First-principles data

HSE06@PBE gives monoclinic ordered Ge₀.₂Si₀.₈(1 0 0) (#12) (11.3 Å slab, dangling bonds saturated with H) a computed direct gap Eg,dir of 1.813 eV.
PW91 gives cubic Ag1 Br4 Cu3 (#215) (remark: doubtful: it includes the strain energy of another functional's geometry) a ΔEf of -0.4 eV/atom.
DFT-LDA gives an indium dopant on an aluminum site (next to 12 Al) in trigonal Al2 Zn1 (#164) (1/16 substitution) a DOS within ~0.4 eV of EF of 0.381 states/eV per atom.
PBE+D3(BJ) gives an ultrathin sheet of monoclinic Bi1 S3 Sb1 (#8) (2-layer) a mean nearest-neighbor separation of 2.570 angstrom, a separation of the outermost nuclei along the surface normal of 15.49 angstrom and a mean interlayer d-spacing of 8.890 angstrom.
DFT (PBE) predicts that LaRu2Al2B (P4/mmm) has a unit cell dimension a of 4.225 angstrom and a cell length c of 5.678 angstrom. Measurements on LaRu2Al2B (P4/mmm) find a = 4.21, c = 5.661 Å (295 K, diffraction).
r2SCAN+D3(BJ) predicts that an ultrathin sheet of orthorhombic Sb₂Se₃ (antimony selenide) (#62) (3-layer) has a conduction band minimum below the vacuum level of 4.2 eV. As measured, Sb2Se3 (Pnma) has an electron affinity of 4.15 eV.
AM05 predicts that a (101̄0)-cut slab of Cr1 Pd1 Sb2 (≈7 Å thick, Sb → As substitution at the outermost Sb sites) has a magnetic moment per atom of 0.7 μB per atom.
DFT (PBE) gives an indium dopant on a lithium site in β-lithium aluminide (#227) (1/16 substitution) a DOS within ~0.4 eV of EF of 0.220 states/eV per atom.